{"compound": "cubic SrMoS3", "space_group": "#221", "system": "at 6 gigapascals", "method": "r²SCAN", "volume [Å³/atom]": 20.3}
{"compound": "rhombohedral NbW2Mo3Co7", "space_group": "#160", "system": "under biaxial strain of -3.6% in the (0001) plane", "method": "r²SCAN", "volume [Å³/atom]": 12.7}
{"compound": "tetragonal Ru2CoNiAl4", "space_group": "#99", "method": "PET-OMat-S (machine-learned potential)", "volume [Å³/atom]": 12.8}
{"compound": "B-type Sc2O3", "space_group": "C2/m", "method": "PET-MAD-S 1.6 (machine-learned potential)", "volume [Å³/atom]": 11.1, "measured": "Sc2O3 (Ia-3): volume = 11.89 Å³/atom (296 K, diffraction)"}